| formula | space group | case | functional | remark | result | experimental value |
|---|---|---|---|---|---|---|
| Hf₂ZrTiWN₅ | Imm2 | - | PET-OMat-S (machine-learned potential) | - | enthalpy of formation -1.42 eV atom⁻¹ | - |
| tungsten disulphide | P6₃/mmc | sheet, thickness of 2 layers | r2SCAN+rVV10 | - | ionization potential (IP) 5.54 eV | WS2 (R3m): ionisation energy 5.74 eV (film, 1 layer) |
| ordered Ge₀.₅Si₀.₅O₂ | I-4 | - | GGA-PBE | - | calculated band gap 4.55 eV | - |
| Ge₂N₂O (110) surface | Cmc2₁ | 19.7 Å thin film | HSE06@PBE | - | calculated minimum direct band gap 3.569 eV | - |
| copper indium ditelluride (110) surface | I-42d | 4.5 Å thin film | r²SCAN | - | calculated minimum direct band gap 1.148 eV | bulk CuInTe2 (I-42d): band gap 0.96 eV (approximate) |
| beryllium dichloride | P-3m1 | - | rev-vdW-DF2 | - | volume per atom 17.2 Å^3/atom | BeCl2 (Ibam): volume 22.58 Å³/atom (diffraction) |
| TiVSi₄ | F222 | - | GGA-PBEsol | - | density of states N(E) averaged over approximately EF ± 0.4 eV 0.356 states/eV per atom | - |
| PdCoO₂ delafossite | - | Sb_Co, substitution level 1/7 | GGA-PBE | - | unit-cell parameter a 2.912 Å; cell parameter along the c axis 18.14 Å; average distance from the dopant site to its 6 nearest neighbors 2.037 Å; change in cell volume per atom 5.341 % | - |
| A7 elemental antimony | - | Si_Sb, substitution level 1/32 | r²SCAN | doubtful | density of states N(E) averaged over approximately EF ± 0.4 eV 0.152 states/eV per atom | - |
| tungsten mononitride | P6₃/mmc | - | GGA-PBE | - | density of states N(E) averaged over approximately EF ± 0.4 eV 0.342 states/eV per atom | - |
| HfTiSi2 | Pmn21 | (100) surface, 7.4 Å film | RPBE | doubtful: it includes the strain energy of another functional's geometry | surface energy γ 1.78 J/m² | - |
| bcc wolfram | - | - | GGA-PBE | - | density of states N(E) averaged over approximately EF ± 0.4 eV 0.468 states/eV per atom | - |